Experimentally, NbYBa2O6 (Fm-3m) has a volume of 14.99 Å³/atom (diffraction). According to r2SCAN, NbYBa2O6 (space group #225) has a volume of 15.1 Å³/atom. At the r2SCAN level, Y2Rh8Ge12N (space group Cmm2) (no spin) shows a volume of 17.1 Å³/atom. As measured, AgAuTe4 (P2/c) has a volume of 27.76 Å³/atom (diffraction). According to r2SCAN, AgAuTe4 (space group P2/c) has a volume of 29.4 Å³/atom. According to HSE06, V3Ti2Li3O10 (space group #2) has a volume of 10.2 Å³/atom.